| formula | space group | functional | volume per atom [Å³/atom] | experimental value |
|---|---|---|---|---|
| Sc2CSe | R-3m, rhombohedral | HSE06 | 16.2 | - |
| KZnAs | P6_3/mmc, hexagonal | r²SCAN | 26.2 | volume 26.43 Å³/atom (diffraction) |
| FeAlTiO5 | C2/m | r2SCAN+U | 10.8 | - |
| Ba5V3O12F | P6_3/m, hexagonal | r2SCAN+rVV10 | 17.4 | - |
| Zr5C3Bi2 | R-3m, rhombohedral | r²SCAN | 17.6 | - |
| LiMgAlSe3 | Cc, monoclinic | r²SCAN | 24.3 | - |
| La3IrCd3 | Fd-3m, cubic | r²SCAN | 28.4 | - |
| Fe6GaB2 | Immm, orthorhombic | r²SCAN | 10.4 | - |